Calculated properties

- InGaO3 in R-3, (0001) surface, 14.3 Å film: PBE0@PBE computed band gap 3.8 eV; vs experiment: bulk InGaO3 (β-Ga2O3 type, C2/m): band gap = 3.3 eV (approximate)
- MnFeNi2Pt4 in I4/mmm: DFT-r2SCAN computed band gap 0.0 eV
- TaNbP2 in Pc: DFT-r2SCAN computed band gap 0.0 eV
- LiOH in P4/nmm, 2D slab, 2 ML: DFT (LDA) computed band gap 3.9 eV
- TaVNb2O10 in P1: HSE03 computed band gap 2.7 eV
- CdHgS2 in P3m1, (11-20) surface, film thickness 8.3 Å: DFT-HSE06 computed band gap 2.3 eV
- InGaAsSb in P3m1, (11-20) surface, film thickness 4.3 Å: B3LYP computed band gap 2.5 eV
- TiW2 in Cmmm, (010) surface, film thickness 13.5 Å: DFT-PBE computed band gap 0.0 eV
- Fe3InC in Pm-3m: DFT-PBE computed band gap 0.0 eV
- Pt2SSe3 in P2/m: r2SCAN+rVV10 computed band gap 0.0 eV
- Ge3Si2C in P3m1, (11-20) surface, 3.7 Å film: DFT-PBEsol computed band gap 0.5 eV
- hexagonal diamond Si in P63/mmc, (10-10) surface, 16.6 Å film, hydrogen-capped: HSEsol computed band gap 1.2 eV; vs experiment: bulk Si (4-layer polytype, P63/mmc): band gap = 1.2 eV (optical transmission)
- NiAg2Cu3 in C2/m: DFT-PBEsol computed band gap 0.0 eV
- GaAlN2 in Cm, (010) surface, film thickness 4.8 Å: HSE06@PBE computed band gap 2.7 eV
- TaSn3Se8 in C2/m: optB86b-vdW computed band gap 0.0 eV
- Pd5Cu2 in C2/m, (100) surface, 10.9 Å film: DFT (LDA) computed band gap 0.0 eV
- Si2P2O in Cmc2_1, (010) surface, film thickness 9.5 Å: PBE0@PBE computed band gap 2.5 eV
- MnZnS2, (110)-oriented film, ~7 Å thick ({100} of the parent cubic lattice), outermost Mn replaced by Ba: DFT-HSE06 computed band gap 0.0 eV
- Ni2GeSi, (001)-oriented film, around 12 Å in thickness, indices relative to the ordered structure's axes: DFT-PBEsol computed band gap 0.0 eV
- Zr, (111)-oriented film, with a thickness of about 10 Å: RPBE computed band gap 0.0 eV
- AsSbCl3I3 in P3: DFT-HSE06 computed band gap 3.5 eV
- GaAl2NAs2 in Imm2, (100) surface, film thickness 7.6 Å: DFT (LDA) computed band gap 1.3 eV
- Bi, (0001)-oriented film, t ≈ 8 Å, outermost Bi atoms replaced with In: PBE+SOC computed band gap 0.0 eV
- IrPtGeSi in P2_1/m, (010) surface, film thickness 5.4 Å: DFT-PBEsol computed band gap 0.0 eV
- ScAuGe in P6_3mc, (11-20) surface, film thickness 6.5 Å: DFT-PBEsol computed band gap 0.0 eV
- 1T-SnSe2 in P-3m1: DFT (LDA) computed band gap 0.5 eV; vs experiment: band gap = 1.02 eV
- PtAl2 in I4/mcm, (100) surface, film thickness 15.2 Å: DFT-PBE computed band gap 0.0 eV; vs experiment: bulk PtAl2 (Fm-3m): band gap = 0 eV (a metal, no gap)
- B2AsN in Cm: DFT-r2SCAN computed band gap 2.2 eV
- Ag2As2S3TeSe2 in Cm: DFT-PBE (remark: doubtful: the gap is so narrow that the bands may be crossed or inverted) computed band gap 0.1 eV
- tetragonal PtO, (101) surface, film thickness 5.3 Å: DFT-HSE06 computed band gap 0.0 eV; vs experiment: PtO (phase not stated): band gap = 1.3 eV (anodic passive film on the metal)
- 4H-SiC in P6_3mc, (10-10) surface, H-terminated 5.3 Å slab: BLYP computed band gap 3.4 eV; vs experiment: bulk SiC (4H, P63mc): band gap = 3.23 eV (indirect)
- InP, (110) surface, film thickness 8.4 Å: PBE+D3(BJ) computed band gap 1.2 eV; vs experiment: bulk InP (F-43m): band gap = 1.35 eV (300 K)